Benchmark for C6H7K2NO9S (P-1)

### Volume
| source | value | notes |
|---|---|---|
| experiment | 11.80 Å³/atom | 133 K, diffraction |
| r2SCAN+rVV10 | 11.4 Å³/atom | calculated |